Computed values

Formula	Symmetry	Case	Functional	Remark	Result	expt.
Ge₂BrF₃	P3̄m1	-	r²SCAN+rVV10	-	energy of formation -1.8 eV/atom	-
Ac2CoGaO6	Fm-3m	-	r²SCAN+U	-	net moment 0.0 μB/atom	-
Sc-Pd-Pt compound Sc₂PdPt	Amm2	-	r²SCAN	-	theoretical band gap 0.0 eV	-
CaMg3Ni2H8	C2/c	-	r²SCAN+rVV10	-	volume 10 Å³/atom	-
strontium palladium phosphide SrPd₂P₂	P4/mmm	-	r²SCAN	-	energy of formation -0.9 eV/atom	-
PHF₂	P2₁/m	-	r²SCAN+rVV10	-	net moment 0.0 μB/atom	-
strontium zinc arsenide SrZn₂As₂	P3̄m1	-	r²SCAN+rVV10	-	static permittivity 18	-
NaBiS2	C2/c	-	r²SCAN, of the electrons alone, at long wavelengths	-	refractive index 3.063; birefringence 0.631	-
SrPtBi	Pnma	-	r²SCAN+rVV10	-	width of the hyperbolic range of photon energy 0.00 eV; chroma C* 2; lightness L* 71; redness a* 1; yellowness b* -1; least plasma energy over polarisations 2.51 eV	-
barium platinum antimonide BaPtSb	P6̄m2	-	r²SCAN	-	phonon-limited resistivity at 300 K along the best direction 30.21 μΩ cm; ratio of the highest to the lowest resistivity by direction 11.88; phonon-limited resistivity at 77 K by Ziman's formula in r2SCAN 9.79 μΩ cm; rise of the phonon-limited resistivity with temperature at 300 K in r2SCAN 0.34 % per K; Drude lifetime of the electrons at 300 K in r2SCAN 6.1 fs; plasma energy in r2SCAN 4.30 eV	-
LiGe2As3	Cc	-	r²SCAN+D4, averaged at 300 K	-	mean hole mass 0.29 mₑ	-
rubidium potassium thallium chloride Rb₂KTlCl₄	R3m	-	r²SCAN+rVV10	without LO-TO splitting	top optical phonon 153 cm-1	-
thallium silver sulfide TlAg₂S₂	I4/mmm	-	r²SCAN	-	energy of formation -0.1 eV/atom	-
titanium triselenide (TiSe₃)	P2₁/m	-	r²SCAN+D4	-	density 5.38 g/cm³; energy above competing phases 15 meV/atom	-
ZnPdPt2O6	Cmmm	-	r²SCAN	-	net moment 0.0 μB/atom	-
BaBiO2Cl	Cmcm	-	r²SCAN+rVV10	-	theoretical band gap 3.7 eV	band gap 3.71 eV (powder, UV-vis diffuse reflectance)
cubic SrSnO3	Pm-3m	-	HSE	-	volume 13 Å³/atom	SrSnO3 (Pnma): volume 13.13 Å³/atom (diffraction)
sodium copper sulfide NaCu₂S₂	P3̄m1	-	r²SCAN	-	least plasma energy over polarisations 1.55 eV; share of sunlight that a flat surface absorbs 59 %; ratio of the second-greatest to the greatest of the three principal plasma energies 1	-
cubic perovskite praseodymium aluminate	-	-	r²SCAN	-	volume 11 Å³/atom	PrAlO3 (R-3c): volume 10.78 Å³/atom (diffraction)
cesium indium aluminum telluride CsIn₃Al₂Te₈	C2/m	temperature: 300	Boltzmann equation in r²SCAN+rVV10	-	mean lattice thermal conductivity at 300 K by the Boltzmann equation in r2SCAN 0.65 W/(m K); lattice thermal conductivity in its worst direction at 300 K by the Boltzmann equation in r2SCAN 0.26 W/(m K); ratio of the best direction's lattice thermal conductivity to the worst's at 300 K by the Boltzmann equation in r2SCAN 4.98	-
lanthanum ruthenium phosphide LaRu₂P₂	I4/mmm	-	PBEsol, Reuss's bound at 300 K	-	Reuss bulk modulus at 300 K by PBEsol 104 GPa	bulk modulus 105 GPa (ThCr2Si2-type tetragonal (uncollapsed), single crystal, high-pressure single-crystal x-ray diffraction)
YTc2Si2B	P4/mmm	-	r²SCAN	-	density 6.41 g/cm³; cohesive energy 6.04 eV/atom; states at Fermi level 0.386 per eV per atom	-
Sr₂Ge₂SeS₃	P2₁	-	r²SCAN+rVV10	-	density 4.25 g/cm³; cohesive energy 4.39 eV/atom	-
MgPd₆BBi	P4₂/mmc	-	GGA-PBEsol	-	mean linear thermal expansion at 300 K in the full quasi-harmonic approximation by PBEsol 12.8 10⁻⁶/K; share of the other modes' expansion at 300 K that stiffening modes cancel, by PBEsol 0.0 %	-
nickel polonide (NiPo)	P6₃/mmc	-	phonons alone in r²SCAN, at 300 K	-	mean free path of electrons at 300 K in r2SCAN 7.7 nm	-
LiAu(OH)2	Pccm	-	r²SCAN	-	electronic permittivity 4.12	-
SrIn2Ga2	I4/mmm	-	GGA-PBEsol	-	logarithmic mean energy of the phonons that couple 9.3 meV; product of λ and the phonons' mean square energy 52 meV²	-
rubidium zirconium bromide Rb₂ZrBr₆	Fm3̄m	-	r²SCAN	-	electronic permittivity 3.41	-
layered hexagonal MgMoN₂	-	-	r²SCAN	-	net moment 0.0 μB/atom	-
rhombohedral germanium telluride	-	-	r²SCAN+D4	-	net moment 0.0 μB/atom	-
Zr-Ni-Tl-Pb compound Zr₄Ni₄TlPb₃	P4̄3m	-	r²SCAN with the coupling to phonons	-	Sommerfeld coefficient γ in r2SCAN 15.27 mJ/(mol K²)	-
barium manganese cadmium antimonide Ba₃Mn₂Cd₄Sb₆	C2/m	-	r²SCAN+rVV10	-	net moment 0.0 μB/atom	-